DFT results

MACE-MPA-0 (machine-learned potential) gives Si13C (Imm2) a volume of 19 Å³ per atom.
PBEsol gives MnFe2CoNi (Fmm2) (remark: without LO-TO splitting) a top optical phonon of 316 cm⁻¹.
r²SCAN predicts that MnCoSi2 (P21) has a theoretical band gap of 0.0 eV.
HSE06 predicts that Co4IrRhSi2 (P-4m2) (remark: doubtful: it relaxed to a cell whose proportions differ from the given one's by over 8%) has a net moment of 0.8 μB per atom.
HSE06 predicts that Cs2LuScS4 (R-3m) has a theoretical band gap of 2.8 eV.
LDA predicts that Fe5Ge (P-3m1) has a net moment of 1.7 μB per atom.
evGW0@r2SCAN predicts that a nanosheet of Sn2SeTe (isotropic in-plane strain of -1%) has a theoretical band gap of 1.5 eV.
r2SCAN+D3(BJ) predicts that Mo3SSe5 (Cm) ((001)-plane biaxial strain: +1.5%, cell clamped out of plane) has a mean distance to the nearest neighbour of 2.486 Å, a shortest distance from Mo to its first shell of neighbours of 2.396 Å and a longest distance from Mo to its first shell of neighbours of 2.541 Å.
PBEsol gives triniobium aluminide (P4/mmm) (+3% shear deformation between [110] and [001]) a density of states within about 0.2 eV of the Fermi level of 0.665 states/eV per atom, an energy relative to the unstrained cell of 2.699 meV/atom and a shear stress of 1.734 GPa.
PBEsol gives WMn2Al (P4/mmm) a density of 10.60 g/cm³, a mean distance to the nearest neighbour of 2.531 Å, a lattice constant a of 2.954 Å, a lattice constant c of 5.754 Å and a mean distance from the Al site to its 14 nearest neighbours of 2.710 Å.
HSE06+D3(BJ) gives C12H8Br2CuN4 (P-1) (remark: doubtful: it includes the strain energy of another functional's geometry) an energy of formation of 0.0 eV per atom.
r²SCAN predicts that HgMoO4 (P2/c) has a volume of 13 Å³ per atom. Experiment gives HgMoO4 (C2/c) a volume of 13.58 Å³/atom (diffraction).
HSE06 predicts that BaGa2Al2O7 (R32) has a volume of 18 Å³ per atom.
PBEsol predicts that AgTlTe2 (I-42d) (on the lattice of AgInTe2) has an elastic constant C44 of 16.79 GPa, a Poisson's ratio (Hill average) of 0.387, a longitudinal speed of sound in a polycrystal of 2.991 km/s, a transverse speed of sound in a polycrystal of 1.283 km/s and an elastic Debye temperature of 134.6 K.
r²SCAN gives Pb7SSe4Te2 (R-3m) a volume of 31 Å³ per atom.
PBEsol gives LuCoNiAs2 (P4/nmm) a volume of 15 Å³ per atom.
HISS predicts that AgAuTl2Te8 (P-1) has a theoretical band gap of 0.0 eV.
PBEsol+DMFT predicts that V2MoSe8 (Cmm2) has a largest lasting moment of a d shell in the paramagnet of 0.205 μB, a largest instantaneous moment of a d shell of 1.793 μB and a mass enhancement of the quasiparticles of 1.143.
HSE06 predicts that LaTlSeTe (R3m) has a lattice constant a of 4.534 Å, a lattice constant c of 23.81 Å, a density of 6.461 g/cm³ and a mean distance to the nearest neighbour of 3.168 Å.
BEEF-vdW gives Mg2LaPt (Cmcm) a volume of 24 Å³ per atom.
rMGGAC predicts that FeSb2O6 (P-31c) has a net moment of 0.5 μB per atom.
PBEsol0 predicts that FrCs3H4O4 (P1) (P1 ordered phase, 40% dissimilar pairs) (remark: doubtful: it includes the strain energy of another functional's geometry) has an energy relative to the P1 order with 50% unlike pairs of -0.187 meV/atom.
r²SCAN gives Hf3Co2NiSi3 (P3m1) a lattice constant a of 3.931 Å, a lattice constant c of 10.79 Å, a density of 9.155 g/cm³ and a mean distance to the nearest neighbour of 2.432 Å.
PET-MAD-S 1.6 (machine-learned potential) gives BaAg2SiO3Se (Cmm2) ((100)-plane biaxial strain: +1%) an energy relative to the unstrained cell of 0.988 meV/atom and a mean in-plane stress, positive in tension of 0.878 GPa.